Computed values

AlSi3C3N (space group P3m1, #156) was studied in DFT (r2SCAN), where its average volume per atom equals 10.3 A^3/atom. Cs8H3O (space group R-3m) was studied in r2SCAN+rVV10, where its average volume per atom equals 49.3 A^3/atom. Ba2CuMgO2TeF (space group P4/nmm, #129) was studied in HSE06+D3, where its average volume per atom equals 17.9 A^3/atom. Within r2SCAN+rVV10, Rb2LiPtF5 (space group P4/mmm, #123) is found to have an average volume per atom of 15.2 A^3/atom. Within DFT (r2SCAN), SiO2 (space group I-43m) is found to have an average volume per atom of 18.7 A^3/atom. Measurements on SiO2 (P3121) find a volume of 12.58 Å³/atom (diffraction). Within DFT (r2SCAN), Ni6ScO8 (space group Fm-3m, #225) is found to have an average volume per atom of 11.6 A^3/atom. Ba3PdO4 (space group Pmmm, #47) was studied in DFT (r2SCAN), where its average volume per atom equals 18.5 A^3/atom. Within hybrid DFT (HSE06), MgWN2 (space group R3m, #160) is found to have an average volume per atom of 9.7 A^3/atom. Sr2PtO4 (space group I41/acd) was studied in DFT (r2SCAN), where its average volume per atom equals 14.0 A^3/atom. Within DFT (r2SCAN), Cs2Ga2O(BO3)2 (space group P-31c) is found to have an average volume per atom of 16.5 A^3/atom. Experimentally, Cs2Ga2O(BO3)2 (P21/c) has a volume of 16.25 Å³/atom (295 K, diffraction). Ni3GeSi5 (space group Cmce, #64) was studied in DFT (r2SCAN), where its average volume per atom equals 13.2 A^3/atom. NaLaMg4Zn12N12 (space group P312, #149) was studied in r2SCANh, where its average volume per atom equals 11.5 A^3/atom. BaGe2 (space group Pnma, #62) was studied in DFT (r2SCAN), where its average volume per atom equals 30.6 A^3/atom. In experiments on BaGe2 (I41/amd), the volume is 27.76 Å³/atom (diffraction). KBi2 (space group P21/m, #11) was studied in r2SCAN+rVV10, where its average volume per atom equals 36.1 A^3/atom. LaCu3Ti4O12 (space group Immm, #71) was studied in hybrid DFT (HSE06), where its average volume per atom equals 10.4 A^3/atom. Cd2TeO5 (space group C2/c) was studied in DFT (r2SCAN), where its average volume per atom equals 12.9 A^3/atom. LaScSb (space group I4/mmm, #139) was studied in DFT (r2SCAN), where its average volume per atom equals 29.0 A^3/atom. NbS3 (space group P21/m) was studied in r2SCAN+rVV10, where its average volume per atom equals 18.6 A^3/atom. CsY2Sc2GeS4 (space group R-3m, #166) was studied in DFT (r2SCAN), where its average volume per atom equals 23.5 A^3/atom. Ti4Cu2Au3C3 (space group P63/mmc, #194) was studied in DFT (r2SCAN), where its average volume per atom equals 13.2 A^3/atom. Hg3Cd4O6(OH)Cl (space group P21/c, #14) was studied in r2SCAN+rVV10, where its average volume per atom equals 15.4 A^3/atom. WNi6Sn (space group P21/m, #11) was studied in DFT (r2SCAN), where its average volume per atom equals 12.1 A^3/atom. Within r2SCAN+rVV10, Bi6As10O23 (space group P1, #1) is found to have an average volume per atom of 15.7 A^3/atom. Within DFT (r2SCAN), L21 ScCu2In is found to have an average volume per atom of 16.1 A^3/atom. Experiment gives it a volume of 16.09 Å³/atom (diffraction). InS (space group I4/mmm, #139) was studied in r2SCAN+rVV10, where its average volume per atom equals 22.0 A^3/atom. As measured, InS (Pnnm) has a volume of 23.29 Å³/atom (diffraction). Within DFT (r2SCAN), Ac3B3N (space group P-1, #2) is found to have an average volume per atom of 21.2 A^3/atom. ZnGa3Ge2As3Te (space group P-3m1, #164) was studied in r2SCAN+rVV10, where its average volume per atom equals 23.5 A^3/atom. Within DFT (r2SCAN), Pt2GeAsS2 (space group P21, #4) is found to have an average volume per atom of 17.5 A^3/atom. Within DFT (r2SCAN), TiRe (space group Pm-3m, #221) is found to have an average volume per atom of 14.9 A^3/atom. In the lab, it shows a volume of 14.95 Å³/atom (diffraction). Within r2SCAN+rVV10, HgMoTe2 (space group P63/mmc, #194) is found to have an average volume per atom of 26.9 A^3/atom. Ti2Ru5OsAl4 (space group P-3m1, #164) was studied in SCAN, where its average volume per atom equals 13.5 A^3/atom. Within DFT (r2SCAN), Zr3SnC (space group Pm-3m) is found to have an average volume per atom of 19.0 A^3/atom.